Crystal & Space group & lab value & Functional & Average atomic volume at 300 K [Å3/atom] & Density at 300 K [g/cm^3] & B_static [GPa] & Bulk modulus of elasticity at 0 K [GPa] & Bulk modulus of elasticity at 300 K [GPa] & Cp at 300 K [J/(mol K)] \\
\hline
hexagonal InGaO3 & P63/mmc & volume 11.42 Å³/atom (diffraction) & DFT (r2SCAN) & 11.61 & 6.65 & 198 & 192 & 191 & 97.0 \\